Simulation summary

formula & space group & system & functional & result & measured \\
\hline
TiRuSi (titanium ruthenium silicide) & Pnma, No. 62 & under biaxial strain of -4.5% in the (001) plane & CHGNet 0.3.0 (machine-learned potential) & volume 14.3 A^3/atom & unstrained TiRuSi (Ima2): volume = 14.16 Å³/atom (diffraction) \\
BaIrRhO$_{6}$ (barium iridium rhodium oxide) & P-31m, No. 162 & - & SevenNet-l3i5 (machine-learned potential) & C$_{44}$ 28.52 GPa; Poisson's ratio from the Hill-averaged bulk and shear moduli 0.329; polycrystalline longitudinal sound velocity 4.260 km/s; aggregate shear-wave velocity V$_{S}$ 2.149 km/s; θ$_{D}$ from elastic constants 288.3 K & - \\